When ZrNbC2 (space group P4/mmm) (same cell size and shape as HfZrC2) is calculated with DFT-PBEsol, the lowest optical phonon at the zone centre (negative if imaginary) is 201.0 cm⁻¹.
When ordered ZnS0.25Se0.25Te0.5 (space group P-42m) is calculated with DFT (LDA), the lowest optical phonon at the zone centre (negative if imaginary) is 50.76 cm⁻¹.
When ordered Ga0.5Al0.5P (space group P-4m2) is calculated with DFT-PBEsol, the lowest optical phonon at the zone centre (negative if imaginary) is 89.87 cm⁻¹, the mean electronic relative permittivity is 9.437 and the long-wavelength refractive index (mean over directions) is 3.072.
When ordered AlP0.5As0.5 (space group P3m1) ((0001)-plane biaxial strain: -2%) is calculated with DFT-r2SCAN, the lowest optical phonon at the zone centre (negative if imaginary) is 51.47 cm⁻¹, the mean electronic relative permittivity is 7.723 and the long-wavelength refractive index (mean over directions) is 2.779.
We ran MACE-MPA-0 (machine-learned potential) on ordered W0.75Mo0.25C (space group Imm2) and found that its lowest optical phonon at the zone centre (negative if imaginary) is 143.5 cm⁻¹.
We ran MACE-MPA-0 (machine-learned potential) on MgGeO3 (space group C2/m) and found that its lowest optical phonon at the zone centre (negative if imaginary) is 99.54 cm⁻¹.
We ran PET-MAD-S 1.6+D3(BJ) (machine-learned potential) on Zn2CdO3 (space group I-4m2) ((001)-plane biaxial strain: +1.5%) and found that its lowest optical phonon at the zone centre (negative if imaginary) is 81.14 cm⁻¹.
When InGaAlP3 (space group Imm2) (+3% biaxial strain in the (001) plane, other dimensions held) is calculated with DFT-PBEsol, the lowest optical phonon at the zone centre (negative if imaginary) is 77.19 cm⁻¹.
When PtCs2Cl6 (space group Fm-3m) is calculated with DFT-PBE, the lowest optical phonon at the zone centre (negative if imaginary) is 42.34 cm⁻¹, the mean electronic relative permittivity is 2.920, the long-wavelength refractive index (mean over directions) is 1.709 and the birefringence (extraordinary less ordinary index) is 0.000. In the lab, PtCs2Cl6 (Fm-3m) shows a refractive index of 1.757 (on a powder).
We ran PET-OMat-S (machine-learned potential) on ordered Sc0.4In0.2Ga0.4N (space group R-3m) and found that its lowest optical phonon at the zone centre (negative if imaginary) is -138.3 cm⁻¹.
We ran DFT (LDA) on Cd3S2Te (space group P3m1) ((0001)-plane biaxial strain: -1%) and found that its lowest optical phonon at the zone centre (negative if imaginary) is 28.98 cm⁻¹.
When WO3 (space group Pm-3m) (-1.6% uniaxial strain along [001]) is calculated with SevenNet-l3i5 (machine-learned potential), the lowest optical phonon at the zone centre (negative if imaginary) is -149.1 cm⁻¹.
We ran r²SCAN+rVV10 on 2H delafossite InCuO2 and found that its lowest optical phonon at the zone centre (negative if imaginary) is 35.99 cm⁻¹.
When In3Ga3N2As4 (space group Pm) is calculated with MACE-MPA-0 (machine-learned potential), the lowest optical phonon at the zone centre (negative if imaginary) is 46.71 cm⁻¹.
When ordered Sn0.25Si0.25Ge0.5 (space group P3m1) (-2.4% [11-20] uniaxial strain) is calculated with PET-MAD-S 1.6+D3(BJ) (machine-learned potential), the lowest optical phonon at the zone centre (negative if imaginary) is 41.36 cm⁻¹.
We ran PET-OMat-S (machine-learned potential) on MoBiN3 (space group P4mm) and found that its lowest optical phonon at the zone centre (negative if imaginary) is 42.79 cm⁻¹.
When antiperovskite SnCa3O (space group Pm-3m) is calculated with DFT-PBEsol, the lowest optical phonon at the zone centre (negative if imaginary) is 116.8 cm⁻¹.
We ran DFT-PBEsol on CaF2-type CoSi2 and found that its lowest optical phonon at the zone centre (negative if imaginary) is 341.4 cm⁻¹.
When LiKSe (space group P4/nmm) is calculated with r²SCAN+D3(BJ), the lowest optical phonon at the zone centre (negative if imaginary) is 94.25 cm⁻¹, the mean electronic relative permittivity is 3.727, the long-wavelength refractive index (mean over directions) is 1.931 and the birefringence (extraordinary less ordinary index) is -0.042.
When beta-Ga2O3 (space group C2/m) is calculated with DFT-PBEsol, the lowest optical phonon at the zone centre (negative if imaginary) is 105.6 cm⁻¹, the mean electronic relative permittivity is 4.119 and the long-wavelength refractive index (mean over directions) is 2.030. In experiments on Ga2O3 (C2/m), the electronic permittivity is 3.57 (β) and the refractive index is 1.89 (β).
We ran DFT (LDA) on cubic TiPbO3 and found that its lowest optical phonon at the zone centre (negative if imaginary) is -132.5 cm⁻¹.
When alpha-Ti (space group P63/mmc) (+1.6% biaxial strain in the (0001) plane) is calculated with DFT-PBEsol, the lowest optical phonon at the zone centre (negative if imaginary) is 132.1 cm⁻¹.
We ran GFN1-xTB (tight binding) on a freestanding sheet of ZrS2 (in-plane strain: +1%, biaxial) and found that its lowest optical phonon at the zone centre (negative if imaginary) is 155.6 cm⁻¹.
We ran DFT-PBE on wurtzite ZnO (space group P63mc) and found that its lowest optical phonon at the zone centre (negative if imaginary) is 89.85 cm⁻¹.
When ordered Cd0.5Hg0.5S0.5Te0.5 (space group P3m1) (+1.6% (0001) biaxial strain, out-of-plane dimension fixed) is calculated with DFT-PBE, the lowest optical phonon at the zone centre (negative if imaginary) is 22.42 cm⁻¹.
We ran PET-OMat-S+D3(BJ) (machine-learned potential) on SnS2 (space group I-42d) (remark: doubtful: it relaxed to a cell whose proportions differ from the given one's by over 8%) and found that its lowest optical phonon at the zone centre (negative if imaginary) is 72.69 cm⁻¹.
We ran DFT-PBEsol on Rb4SnS4 (space group P-43m) and found that its lowest optical phonon at the zone centre (negative if imaginary) is 34.24 cm⁻¹, its mean electronic relative permittivity is 3.678, its long-wavelength refractive index (mean over directions) is 1.918 and its birefringence (extraordinary less ordinary index) is 0.000.
When HfGeSi2O8 (space group Imm2) is calculated with SevenNet-l3i5+D3(BJ) (machine-learned potential), the lowest optical phonon at the zone centre (negative if imaginary) is -176.5 cm⁻¹.
When MgNaAs (space group P4/nmm) (-1.5% [100] uniaxial strain) is calculated with DFT-r2SCAN, the lowest optical phonon at the zone centre (negative if imaginary) is 83.98 cm⁻¹, the mean electronic relative permittivity is 6.652 and the long-wavelength refractive index (mean over directions) is 2.579.
When trigonal Te (at p = 2 GPa) is calculated with r²SCAN+rVV10+SOC, the lowest optical phonon at the zone centre (negative if imaginary) is 87.64 cm⁻¹.
When Li4NH (space group I41/a) (+2% (100) biaxial strain, out-of-plane dimension fixed) is calculated with DFT-PBEsol, the lowest optical phonon at the zone centre (negative if imaginary) is 179.0 cm⁻¹, the mean electronic relative permittivity is 5.310 and the long-wavelength refractive index (mean over directions) is 2.304.
When HfSiO4 (space group Cmmm) ((001)-plane biaxial strain: +2.4%) is calculated with AM05, the lowest optical phonon at the zone centre (negative if imaginary) is 172.9 cm⁻¹.